revTPSS run on Ga4Ca (C2/m) finished: calculated band gap = 0.00 eV
rigid-ion Morse (force field) run on Sn2MgO5 (Cmcm) finished: volume = 13.0 Å³ per atom
GFN1-xTB (tight binding) run on CuAu-ordered InGaP2 (P-4m2) finished: volume = 24.1 Å³ per atom
MACE-MPA-0 (machine-learned potential) run on CdAu3 (Pm-3m), neutral vacancy on the Cd sublattice, 32-atom supercell, Cd-rich conditions finished: defect formation energy = 0.93 eV
r2SCAN run on GaB2AsSb2 (P3m1) finished: density of states within about 0.4 eV of the Fermi level = 0.117 states/eV per atom
PET-OMAD-S (machine-learned potential) run on NbTa3S8, As-for-S substitution (next to 1 Nb and 2 Ta) in a sheet, site fraction 1/24 finished: substitution energy = 2.15 eV
PBEsol run on orthorhombic YbH2 finished: lattice constant a = 5.628 Å, lattice constant b = 3.480 Å, lattice constant c = 6.555 Å [experimental value: a = 5.871, b = 3.561, c = 6.763 Å (diffraction, on the paper's own axes)]
PBEsol run on Al2YLaO6 (R32), neutral vacancy on the O sublattice (6-fold site), cell size N_atoms = 40 finished: mean outward shift of the defect site's first shell of neighbours = -0.009 Å, largest shift of a host atom = 0.256 Å
PBE run on BaHfO2 (R3m), (11-20) surface, 3.7 Å film finished: work function = 2.26 eV
PBE run on NbTaP2 (Cm) finished: energy of formation = -0.99 eV per atom
PBEsol run on PtAu (P4/mmm) finished: volume = 15.9 Å³ per atom
rev-vdW-DF2 run on 2H-SnS2 (P-3m1), two-dimensional crystal, 5 monolayers finished: ionization potential = 6.76 eV [experimental value: SnS2 (P-3m1): ionisation energy 6.54 eV]
PBE run on NiCoSi2, thin film exposing the (010) face, thickness ≈ 12 Å, indices referred to the ordered cell, Pt substituted for the outermost Co finished: work function = 4.61 eV
WC run on PtNiSi2 (Pmn21), (100) surface, 10.6 Å film finished: density of states within about 0.2 eV of the Fermi level = 0.359 states/eV per atom
PBE run on hexagonal HfB2, neutral vacancy on the Hf sublattice, cell size N_atoms = 24 finished: density of states within about 0.4 eV of the Fermi level = 0.156 states/eV per atom
MACE-MPA-0 (machine-learned potential) run on HfTaSi2 (R-3m) finished: volume = 17.7 Å³ per atom